Computed values

At the r2SCAN+D4 level, ZnAs (Pbca) shows a volume of 19.2 Å³/atom. In the lab, it shows a volume of 19.46 Å³/atom (100 K, diffraction).

At the MS2 level, CsBi4Te6 (C2/m) shows a volume of 36.6 Å³/atom. Measurements on it find a volume of 36.49 Å³/atom (293 K, diffraction).

According to rev-vdW-DF2, CuV2S4 (Fd-3m) has a volume of 16.7 Å³/atom.

According to PBE0, orthorhombic ZnSb (Pbca) has a volume of 24.6 Å³/atom. Experiment gives ZnSb (Pbca) a volume of 24.41 Å³/atom (diffraction).

At the SCAN level, delta-YH2 (Fm-3m) shows a volume of 11.7 Å³/atom. Measurements on it find a volume of 11.71 Å³/atom (diffraction).

According to revPBE+D3, klockmannite CuSe (P63/mmc) has a volume of 19.2 Å³/atom. When it is measured, the volume is 19.31 Å³/atom (diffraction).

At the PET-OMATPES (a learned potential that was trained on r2SCAN), at its own relaxed structure and not DFT's level, wolframite NiWO4 shows a volume of 10.6 Å³/atom. Measurements on NiWO4 (P2/c) find a volume of 10.65 Å³/atom (diffraction).

At the vdW-DF-cx level, full-Heusler Ru2TiGe shows a volume of 13.6 Å³/atom.